Calculated properties

We ran vdW-DF-cx on Pu (Fm-3m) (remark: not the ground state) and found that its D(E) averaged from about 0.2 eV below to about 0.2 eV above EF is 4.455 states/eV per atom, its ⟨vF⟩ is 2.151 10⁵ m/s, its DOS spin polarization near EF is 69.73 % and its maximum spin magnetic moment on a single atom is 4.228 μB.
We ran r2SCAN+D3(BJ) on CClSb (I4mm) (P = 1.5 GPa) and found that its elastic stiffness constant C44 is -3.66 GPa.
We ran HSE12 on BaAgCuBi2 (P4/nmm) (on the lattice of BaAgCuSb2) and found that its D(E) averaged from about 0.2 eV below to about 0.2 eV above EF is 0.255 states/eV per atom.
We ran HSEsol on As3Fe2P5Si8 (P1) (ordered, space group P1, 47% unlike pairs) (remark: doubtful: it includes the strain energy of another functional's geometry) and found that its configurational energy relative to the ordered P1 structure containing 58% unlike pairs is 4.793 meV per atom.
We ran r2SCAN+rVV10 on CHgN2 (P2_1/c) (-1.5% biaxial strain parallel to (001)) and found that its mean atomic volume is 14.9 Å³/atom. Experimentally, unstrained CHgN2 (P21/c) has a volume of 15.25 Å³/atom (diffraction).
When Mg2ZnSb2 (Ibam) is calculated with r2SCAN, the mean atomic volume is 23.9 Å³/atom.
When Ge5Si5Sn4 (R3m) (+1% biaxial strain parallel to (0001)) is calculated with r2SCAN, the perpendicular strain ε⊥ along the (0001) normal is -0.398 %.
We ran PET-OMat-S (machine-learned potential) on PtPdPb4 (P4/mmm) and found that its wavenumber of the lowest-lying optical phonon at the Brillouin zone centre (negative if imaginary) is 33.83 cm⁻¹.
When cubic LaAlO3 (Pm-3m) is calculated with HSE06, the theoretical Eg is 4.89 eV. Experimentally, LaAlO3 (R-3c) has a band gap of 5.6 eV (single crystal, optical measurement).
When Co3N (P6322) (-0.5% biaxial strain in the (11-20) plane) is calculated with r2SCAN (remark: doubtful), the E_strain is 0.553 meV per atom and the mean biaxial stress (tension positive) is -1.860 GPa.
We ran HSE06 on ZrMnO4 (P21/c) (at 6 GPa) and found that its theoretical smallest valence-to-conduction band gap at the same k-point is 2.516 eV and its maximum spin magnetic moment on a single atom is 2.909 μB.
When HfO3Zn (R-3c) is calculated with r2SCAN, the mh* (harmonic average over directions) is 1.426 m0.
We ran GFN1-xTB (tight binding) on AuCu8 (I4/mmm) and found that its wavenumber of the lowest-lying optical phonon at the Brillouin zone centre (negative if imaginary) is 68.97 cm⁻¹.
We ran PET-OMAD-S (machine-learned potential) on Hg2S3Zn (P-3m1) and found that its wavenumber of the lowest-lying optical phonon at the Brillouin zone centre (negative if imaginary) is -101.0 cm⁻¹.
When LaMnSbO6 (P312) (+2% biaxial strain in the (0001) plane, other dimensions held) is calculated with mBEEF, the net spin moment is 0.33 μB/atom.
We ran PBEsol on CdZn2Bi2 (P-3m1) and found that its ρ_calc is 8.677 g/cc, its mean NN distance is 2.844 angstrom, its lattice constant a is 4.355 angstrom, its unit cell dimension c is 7.702 angstrom and its average distance from the Cd site to its 6 nearest neighbors is 3.090 angstrom.